barium niobium oxide BaNb8O14 (P-3m1, trigonal); DFT (r2SCAN); volume 12.3 Å³ per atom
barium magnesium germanide BaMgGe (P4/nmm, tetragonal); DFT (r2SCAN); volume 28.8 Å³ per atom; vs measured: volume 28.42 Å³/atom (diffraction)
LiYH4 (P21/m); DFT (r2SCAN); volume 9.0 Å³ per atom
calcium carbide CaC4 (Cmcm, orthorhombic); DFT (r2SCAN); volume 11.9 Å³ per atom
hafnium vanadium oxide HfVO4 (Cmmm, orthorhombic); DFT (r2SCAN); volume 11.2 Å³ per atom
ditungsten nitride (W2N) (P63/mmc, hexagonal); DFT (r2SCAN); volume 12.1 Å³ per atom
magnesium telluride (MgTe) (Cmcm, orthorhombic); HSE06+D3; volume 33.8 Å³ per atom; vs measured: MgTe (P63mc): volume 32.42 Å³/atom (diffraction)
MnFe6Al3 (P21/m); DFT (r2SCAN); volume 12.5 Å³ per atom
molybdenum rhenium iridium boride Mo2ReIr2B3 (R3m, rhombohedral); DFT (r2SCAN); volume 12.3 Å³ per atom
Y-Cu compound YCu2 (P6/mmm, hexagonal); DFT (r2SCAN); volume 18.2 Å³ per atom; vs measured: YCu2 (Imma): volume 18.07 Å³/atom (diffraction)
lithium magnesium vanadium oxide LiMgVO4 (Cmcm, orthorhombic); r2SCAN+rVV10; volume 10.6 Å³ per atom; vs measured: volume 10.80 Å³/atom (293 K, diffraction)
PbTiSnO6 (P21/c); r2SCAN+rVV10; volume 11.7 Å³ per atom
strontium gallate (SrGa2O4) (I-4, tetragonal); DFT (r2SCAN); volume 15.0 Å³ per atom; vs measured: SrGa2O4 (P21/c): volume 14.42 Å³/atom (diffraction)
molybdenum nitride Mo36N19 (Cm, monoclinic); DFT (r2SCAN); volume 11.9 Å³ per atom
molybdenum gallium silicide Mo3GaSi5 (Fmm2, orthorhombic); DFT (r2SCAN); volume 13.7 Å³ per atom
Nb2CTeSe (P321, trigonal); r2SCAN+rVV10; volume 19.1 Å³ per atom
Sc5Zr11HgB30Bi (P3m1, trigonal); DFT (r2SCAN); volume 11.1 Å³ per atom
Ca3NaGeSe3 (I-43m, cubic); DFT (r2SCAN); volume 26.1 Å³ per atom
CsCdZn3Ga3Al2Te3Se9 (P1); r2SCAN+rVV10; volume 27.0 Å³ per atom
strontium beryllium tungsten oxide Sr2BeWO6 (Fm-3m, cubic); DFT (r2SCAN); volume 11.2 Å³ per atom
Rb4Si11O24 (P-4, tetragonal); DFT (r2SCAN); volume 17.3 Å³ per atom
aluminium antimonate (AlSbO4) (Pnc2, orthorhombic); r2SCAN+rVV10; volume 10.0 Å³ per atom
Al2GaCsSb2Se2 (I-4m2, tetragonal); r2SCAN+rVV10; volume 29.4 Å³ per atom
hafnium tantalum tin carbide Hf4Ta2Sn3C4 (P63/mmc, hexagonal); DFT (r2SCAN); volume 15.8 Å³ per atom
sodium scandium sulfide Na2Sc6S9 (P-31m, trigonal); DFT (r2SCAN); volume 20.4 Å³ per atom
yttrium gallium oxide Y12Ga3O5 (Ia-3d, cubic); DFT (r2SCAN); volume 22.3 Å³ per atom
Ca7Mn8BTe8O48 (P1); r2SCAN+U; volume 12.4 Å³ per atom
Au-Al compound AuAl (C2/m, monoclinic); DFT (r2SCAN); volume 17.8 Å³ per atom
actinium copper silicide Ac3Cu4Si4 (Pmmn, orthorhombic); DFT (r2SCAN); volume 21.0 Å³ per atom
In2PbSrGe8N14 (P1, triclinic); DFT (r2SCAN); volume 12.8 Å³ per atom
lithium calcium oxide Li4CaO3 (R-3m, rhombohedral); DFT (r2SCAN); volume 9.5 Å³ per atom
dibismuth tritelluride (Bi2Te3) (P-31c, trigonal); optB86b-vdW; volume 36.5 Å³ per atom; vs measured: Bi2Te3 (R-3m): volume 33.87 Å³/atom (diffraction)